Calculations on the (11$\bar{2}$0) surface of molybdenum monophosphide (MoP) (No. 187) (film thickness 8.0 Å) with DFT-PBE yield a work function of 4.66 eV. Calculations on the (100) CNTi$_2$V$_2$ surface (No. 12) (film thickness 6.8 Å) with DFT-PBEsol yield a work function of 3.61 eV. Calculations on the (10$\bar{1}$0) intermetallic RuCu surface (No. 166) (film thickness 5.3 Å) with DFT-PBEsol yield a work function of 4.79 eV. With DFT-PBEsol, we obtain for a Br-for-Se substitution (BrSe) in a sheet of hafnium(IV) selenide (HfSe$_2$) (7.14% Br substitution) (remark: doubtful) a work function of 5.02 eV. Calculations on the (110) Heusler MnNi$_2$Sb surface (film thickness 4.2 Å) with DFT-PBEsol yield a work function of 4.44 eV. Calculations on the (11$\bar{2}$0) surface of TaVN$_2$ (tantalum vanadium nitride) (No. 187) (film thickness 8.6 Å) with DFT-PBE yield a work function of 4.25 eV. Calculations on the (110) surface of Mo$_6$C$_5$ (molybdenum carbide) (No. 12) (film thickness 4.4 Å) with DFT-r2SCAN yield a work function of 3.93 eV. With DFT (LDA), we obtain for a neutral Te antisite on the Bi site (TeBi) in a sheet of BiSbTe$_3$ (20 atoms per supercell) (remark: doubtful) a work function of 5.02 eV. With PW91, we obtain for the (110) B33 NiZr surface (No. 63) (film thickness 6.3 Å) a work function of 2.30 eV. Calculations on a two-dimensional crystal of WHfSe$_4$ (tungsten hafnium selenide) (No. 8) (1 ML) with rev-vdW-DF2 yield a work function of 5.73 eV. In experiments on MoC (phase not stated), the work function is 3.8 eV. Calculations on the (11$\bar{2}$0) gamma-molybdenum monocarbide surface (film thickness 7.2 Å) with DFT-PBEsol yield a work function of 4.30 eV. Calculations on the (100) intermetallic Fe$_3$PtNi$_2$ surface (No. 65) (film thickness 7.3 Å) with DFT (LDA) yield a work function of 4.62 eV. Experimentally, the (110) surface of Mo (Im-3m) has a work function of 4.95 eV ((110) face). Calculations on the (110) surface of molybdenum (Mo) (film thickness 19.8 Å) with DFT (LDA) yield a work function of 4.87 eV. With DFT-PBE, we obtain for the (10$\bar{1}$0) C14 zirconium dialuminide surface (film thickness 13.7 Å) a work function of 3.81 eV. With DFT (LDA), we obtain for a two-dimensional crystal of 1T-titanium(IV) selenide (No. 164) (N = 4 layers) a work function of 5.47 eV. With DFT-PBE, we obtain for the (100) alpha-zirconium monosilicide surface (No. 62) (film thickness 13.9 Å) a work function of 2.64 eV. Calculations on a (010) film of PtGe2 (about 12 Å thick, with Pb for the outermost Ge) with DFT-PBE yield a work function of 3.92 eV. With DFT-PBEsol, we obtain for a Se-for-Cl substitution (SeCl) in a sheet of zirconium chloronitride (ZrNCl) (1-in-8 replacement) (remark: doubtful) a work function of 6.63 eV. With revPBE, we obtain for a two-dimensional crystal of FeNiI$_4$ (iron nickel iodide) a work function of 4.81 eV. Calculations on the (11$\bar{2}$0) CoO$_2$Pt delafossite surface (film thickness 5.6 Å) with DFT-PBEsol yield a work function of 4.92 eV. Calculations on the (11$\bar{2}$0) intermetallic InPb surface (No. 166) (film thickness 7.0 Å) with RPBE yield a work function of 3.44 eV. Calculations on the (11$\bar{2}$0) surface of NbTiN$_2$ (niobium titanium nitride) (No. 156) (film thickness 4.8 Å) with DFT-PBE yield a work function of 3.45 eV. Calculations on a (110) film of NiPt (about 8 Å thick ({100} on the underlying cubic axes), with Au for the outermost Pt) with DFT-PBE yield a work function of 5.14 eV. Calculations on a (0001) film of Li (about 10 Å thick, with Sc for the outermost Li) with DFT-r2SCAN yield a work function of 3.89 eV. With PBE+D3(BJ), we obtain for the (100) surface of Mg3Zn2O5 (C2/m) (4.4 Å film) a work function of 5.27 eV. With DFT-PBEsol, we obtain for the (100) intermetallic Nb$_2$Mo$_3$ surface (No. 12) (film thickness 19.6 Å) a work function of 3.75 eV. With LDA+SOC, we obtain for a two-dimensional crystal of S$_3$SeSnTa (No. 6) (N = 2 layers) a work function of 5.65 eV. With DFT-PBEsol, we obtain for the (110) surface of HfZrNbN$_3$ (hafnium zirconium niobium nitride) (No. 107) (film thickness 8.9 Å) a work function of 2.56 eV. Calculations on the (010) intermetallic TiMoAl$_6$ surface (No. 12) (film thickness 9.5 Å) with rev-vdW-DF2 yield a work function of 4.63 eV. With DFT (LDA), we obtain for a two-dimensional crystal of Ge$_2$RhTe$_6$V (No. 146) (1 ML) a work function of 4.86 eV. Calculations on the (001) surface of CoPtAl2 (P21) (4.7 Å film) with DFT-PBEsol yield a work function of 4.49 eV. With DFT-r2SCAN, we obtain for the (110) La$_3$PTe$_2$ surface (No. 139) (film thickness 12.7 Å) a work function of 2.74 eV.